Co2RhSn3 [#65]
functional: r²SCAN
energy of formation: -0.12 eV per atom

RbBa2LaTe4 [#10]
functional: r2SCAN+rVV10
energy of formation: -1.86 eV per atom

Cs2NpSe3 [#12]
functional: r2SCAN+rVV10
energy of formation: -1.59 eV per atom

Rb5Hg3F12 [#189]
functional: r²SCAN
energy of formation: -2.25 eV per atom

RbKGeSe2S [#12]
functional: r2SCAN+rVV10
energy of formation: -1.05 eV per atom

C4H4N2O3 [#14]
functional: r2SCAN+rVV10
energy of formation: -0.60 eV per atom

HfZrAs2S2 [#44]
functional: r²SCAN
energy of formation: -1.38 eV per atom

ScVSn [#129]
functional: r²SCAN
energy of formation: -0.42 eV per atom

TiNi9Ga2 [P4/mmm]
functional: r²SCAN
energy of formation: -0.35 eV per atom

La4Ni3Pb4 [#146]
functional: r²SCAN
energy of formation: -0.39 eV per atom

Sc4N2S3 [#12]
functional: r²SCAN
energy of formation: -2.15 eV per atom

Pd7InP2 [I4/mmm]
functional: r²SCAN
energy of formation: -0.55 eV per atom

FeNi [#129]
functional: r²SCAN
energy of formation: -0.03 eV per atom

Ba2MgPd4In3 [#115]
functional: r²SCAN
energy of formation: -0.66 eV per atom

TiS2 [#166]
functional: r2SCAN+rVV10
energy of formation: -1.51 eV per atom
expt.: TiS2 (P-3m1): formation enthalpy = -407 kJ/mol (powder, thermochemical tables of Kubaschewski et al.)

Pd4InGa3 [#146]
functional: r²SCAN
energy of formation: -0.61 eV per atom

Ti3TaNb4 [Immm]
functional: r²SCAN
energy of formation: 0.04 eV per atom

TlInF3 [#139]
functional: r²SCAN
energy of formation: -2.32 eV per atom

CaNi2Ga2 [#129]
functional: r²SCAN
energy of formation: -0.45 eV per atom

PbZn4SiTeO10 [#62]
functional: r²SCAN
energy of formation: -1.77 eV per atom

Ba2Mg6AgAl [R-3m]
functional: r²SCAN
energy of formation: -0.09 eV per atom

CuAuIn2S4 [Fmm2]
functional: r²SCAN
energy of formation: -0.54 eV per atom

NaTlNpCl5 [#15]
functional: r2SCAN+U
energy of formation: -1.98 eV per atom

Y2Hf3Si4 [#14]
functional: r²SCAN
energy of formation: -0.88 eV per atom